First-principles data

compound, symmetry, case, theory, volume [Å³ per atom], expt.
Cd2Ba7Li2P12O40, "P-1, #2", -, DFT-PBEsol, 14.2, -
Rh2ScYbTe2, "P-4m2, #115", under biaxial strain of +1% in the (001) plane, DFT-r2SCAN, 21.8, -
PdPt2Al4, C2/m, -, DFT-PBEsol, 15.4, -
CoCaC, "P4/nmm, #129", -, DFT-PBEsol, 15.1, -
In2Ga2SSe3, Pm, -, r2SCAN+D3(BJ), 26.2, -
SnCaCl6, "R-3, #148", -, DFT-PBEsol, 25.9, -
Ta2Se5, Pmmn, -, r2SCAN+rVV10, 31.8, -
Zn2Cd3S3Te2, "I-4m2, #119", -, Stillinger-Weber (force field), 26.1, -
L12 Ni3Pt, "Pm-3m, #221", under biaxial strain of +1% in the (111) plane, DFT-PBEsol, 11.8, -
Ni2CoWGe2, "P4mm, #99", -, DFT-PBEsol, 12.7, -
Al2S3, "C2/c, #15", -, DFT-r2SCAN, 17.8, -
VMn3Ag3S8, "R-3m, #166", under biaxial strain of +1.5% in the (0001) plane, SevenNet-l3i5 (machine-learned potential), 19.0, -
PbGeAl2F10, C2, -, DFT-PBEsol, 13.6, -
Ru2FeCrTa2, "C2/m, #12", [100] axis strained uniaxially by +1.5%, MACE-MPA-0 (machine-learned potential), 14.7, -
FeScSb, "P6_3mc, #186", ferromagnetic, SOGGA, 17.5, -
TiW3Zr2C6, "P4mm, #99", -, DFT-r2SCAN, 11.2, -
PbSn3O8, "Immm, #71", -, DFT-PBEsol, 12.7, -
RuGe4, P3121, -, BEEF-vdW, 18.1, -
Sn9Si2C, "P3m1, #156", -, DFT-PBEsol, 28.8, -
C10HgMn2O10, "P-1, #2", under biaxial strain of +3% in the (010) plane, rVV10, 15.8, unstrained C10HgMn2O10 (P-1): volume 16.19 Å³/atom (diffraction)
In5BP3Sb3, P3m1, -, DFT-PBEsol, 27.5, -
TiW2Al5, P4/mmm, +1% uniaxial strain along [110], DFT-PBEsol, 15.1, -
Ti2CoNiGe2, Pmc21, -, mBEEF, 13.4, -
IrNi4Ag3, P3m1, -, PET-OMat-S (machine-learned potential), 13.9, -
NiFeTa3, "Cmme, #67", -, DFT-r2SCAN, 15.3, -
MgS, "P4_2/mnm, #136", -, BEEF-vdW, 24.1, MgS (Fm-3m): volume 17.61 Å³/atom (diffraction)
Ta4SrO11, "P6_322, #182", -, DFT-PBEsol, 13.0, "volume 13.05 Å³/atom (295 K, diffraction)"
GaIn3P3Sb, "Cm, #8", -, DFT-r2SCAN, 26.4, -
Ba2AlSbO6, Fm-3m, -, MACE-MPA-0 (machine-learned potential), 13.2, -
chalcopyrite-type ZnSiP2, -, under biaxial strain of -2.4% in the (110) plane, DFT-PBEsol, 18.1, -
Sn2Cu3Ag3, "R3m, #160", P = 4.5 GPa, PET-OMat-S (machine-learned potential), 16.3, -
UPt2Sn, P63/mmc, +1.6% biaxial strain in the (0001) plane, DFT (LDA), 20.8, -